Calculated properties

## hexagonal diamond Si (space group P6<sub>3</sub>/mmc, no. 194), +3% biaxial strain in the (0001) plane
optB86b-vdW results
calculated direct band gap: 0.535 eV
measured: unstrained Si (phase not stated): smallest direct gap = 3.4 eV (4.2 K, at the Γ point)

## TiSi<sub>3</sub>O<sub>8</sub> (space group R3m, no. 160)
DFT (LDA) results
calculated direct band gap: 4.285 eV

## Al<sub>3</sub>GaN<sub>4</sub> (space group P3m1, no. 156), at 1.5 GPa
DFT (LDA) results
calculated direct band gap: 3.213 eV
measured: Al0.75Ga0.25N (alloy, wurtzite, P63mc): band gap = 5.25 eV (film, 300 K, deep-UV photoluminescence)

## GeSi<sub>3</sub> (space group P2/m, no. 10), -2.4% biaxial strain in the (100) plane, other dimensions held
mBJ results
calculated direct band gap: 1.009 eV